Calculated properties

compound, symmetry, case, method, remark, result, measured
rhombohedral ordered In0.4Al0.6As (11-20), "R3m, No. 160", t_film = 8.3 Å, DFT (PBEsol), -, mean NN distance 2.480 Å; height difference between the highest and lowest nuclei in the film 7.086 Å; shortest interatomic distance 2.430 Å, -
double hexagonal close-packed La (0001), -, t_film = 6.1 Å, DFT (PBE), -, density of states within about 0.2 eV of the Fermi energy 1.648 states/eV per atom, -
WMoO6, Pm, "F substituting for O (site 2 of 6), under +3% of biaxial strain in the (001) plane (on the ordered crystal's own axes), 1 in 24", r2SCAN+rVV10, -, computed widest DOS gap near the Fermi level EF 1.801 eV; computed energy gap between occupied and unoccupied states 0.000 eV, -
PdHfSi, -, "slab cut parallel to the (001) plane, film thickness ~11 Å", hybrid DFT (HSE06), -, computed electronic band gap 0.00 eV, -
AlN, -, -, PBEsol+D3(BJ), -, "computed direct gap Eg,dir 4.052 eV", "band gap 6.2 eV (wurtzite, 298 K)"
Ga4AlSb5, R3m, "(11-20) surface, 8.7 Å film", DFT (PBEsol), -, "computed direct gap Eg,dir 1.002 eV", "Al0.2Ga0.8Sb (alloy, F-43m): band gap 0.94 eV (300 K, cast ingot, p-type 8.6e17 to 2.8e18 cm-3, optical)"
trigonal Al2GaSb3 (11-20), "P3m1, No. 156", t_film = 6.5 Å, hybrid DFT (HSE06), -, ionization energy 5.25 eV, -
tetragonal CuCaF4, "I4/mcm, No. 140", "neutral H interstitial, 24 atoms per supercell", DFT (LDA), -, net magnetic moment of the simulation cell (spin only) 3 μ_B; maximum atom-resolved spin moment 0.602 μ_B, -
wurtzite AlP, P63mc, "(10-10) surface, 10.0 Å film", r2SCAN+rVV10, -, specific surface energy 1.03 J m-2, -
Mg2ZnO3, I4/mmm, "(001) surface, 6.3 Å film", DFT (LDA), -, "computed direct gap Eg,dir 3.128 eV", -
GaAs, -, "Ga-site Be, on 1 of 27 sublattice sites", PET-OMat-S+D3(BJ) (machine-learned potential), -, ΔE_sub 0.32 eV, -
tetragonal GaAlCdSe4, "I-4, No. 82", -, DFT (LDA), -, elastic stiffness coefficient c33 58.67 GPa; elastic stiffness coefficient c44 33.57 GPa; highest Γ-point phonon frequency of the simulation cell 365.7 cm^-1; Poisson's ratio (Hill) 0.271; longitudinal sound velocity vl (polycrystalline) 3.767 km/s; transverse sound velocity vt of the polycrystalline aggregate 2.111 km/s, -
cubic Ti2CaSrO6, "Fm-3m, No. 225", -, HSEsol, -, computed electronic band gap 3.33 eV, -
chalcopyrite ZnSnAs2, I-42d, "(110) surface, 6.2 Å film", DFT (PBEsol), -, computed electronic band gap 0.00 eV, "bulk ZnSnAs2 (I-42d): band gap 0.7 eV (polycrystal, thermal gap from Arrhenius slope of high-temperature conductivity)"
trigonal NbZrHfN3 (11-20), "P3m1, No. 156", t_film = 9.5 Å, DFT (r2SCAN), -, specific surface energy 2.54 J m-2, -
NbMoB4, Immm, -, DFT (PBE), -, density of states within about 0.4 eV of the Fermi energy 0.381 states/eV per atom, -
MoSSe, P3m1, "sheet, 2 layers", PBE+D3(BJ), -, mean NN distance 2.446 Å; out-of-plane distance between the outermost atoms 9.538 Å; average interlayer distance d 6.352 Å, -
trigonal Ge4Si3C (11-20), "P3m1, No. 156", t_film = 3.8 Å, DFT (PBE), -, ionization energy 4.86 eV, -
monoclinic ReGe2 (100), "C2/m, No. 12", t_film = 8.0 Å, DFT (LDA), doubtful: it includes the strain energy of another functional's geometry, specific surface energy 1.87 J m-2, -
monoclinic Ti5ZrN6 (100), "C2/m, No. 12", t_film = 12.8 Å, DFT (LDA), doubtful: it includes the strain energy of another functional's geometry, specific surface energy 2.02 J m-2, -
cubic AlNi2Mn (110), "Fm-3m, No. 225", t_film = 6.1 Å, DFT (PBEsol), -, density of states within about 0.2 eV of the Fermi energy 0.620 states/eV per atom; spin polarisation near the Fermi level -22.56 %; maximum atom-resolved spin moment 3.438 μ_B, -
trigonal ordered In0.5Ga0.5N, "P3m1, No. 156", "neutral N-on-Ga antisite defect, 36 atoms per supercell", HSE06@PBE, -, computed widest DOS gap near the Fermi level EF 1.087 eV; computed energy gap between occupied and unoccupied states 1.087 eV, "In0.5Ga0.5N (alloy, wurtzite, P63mc): band gap 1.75 eV (film, 295 K, optical absorption)"
orthorhombic ordered Ge0.25Si0.75O2 (010), "Cmmm, No. 65", t_film = 9.1 Å, DFT (PBE), -, conduction band minimum below the vacuum level 5.40 eV, -
monoclinic BiNa3O4, "P2/c, No. 13", -, LAK, -, electron effective mass 0.39 m₀, -